Simulation summary

Q: What does PBE give for cubic BaCaFeNbO6 (F-43m, cubic)?
A: The mean atomic volume is 13.0 Å^3/atom.

Q: What does r²SCAN+rVV10 give for rhombohedral Mg4PbSi (R3m, rhombohedral) (remark: doubtful: it includes the strain energy of another functional's geometry)?
A: The formation enthalpy is 0.05 eV atom⁻¹.

Task: estimate the r²SCAN+D3(BJ) result for tetragonal Ga2Te5 (I4/m, tetragonal) (remark: doubtful: it includes the strain energy of another functional's geometry).
Answer: formation enthalpy -0.29 eV atom⁻¹

Task: estimate the PBEsol result for cubic Rb2OsBr6 (Fm-3m, cubic).
Answer: min. optical phonon freq. at Γ (imag. as negative) 26.24 cm⁻¹

Task: estimate the GFN1-xTB (tight binding) result for InN (F-43m) (+3% uniaxial strain along [110], other dimensions held).
Answer: min. optical phonon freq. at Γ (imag. as negative) 406.9 cm⁻¹

Q: What does PBE give for Pb3Si3N8 (R3) (remark: doubtful: the gap is so narrow that the bands may be inverted)?
A: The m_e* is 0.14 m0.

Task: estimate the LDA result for orthorhombic SnS (Pnma, orthorhombic).
Answer: mean atomic volume 22.6 Å^3/atom
Experimentally, it has a volume of 24.19 Å³/atom (diffraction).

Task: estimate the HSE06@PBE result for YAl3N4 (Pm).
Answer: theoretical smallest direct gap 4.265 eV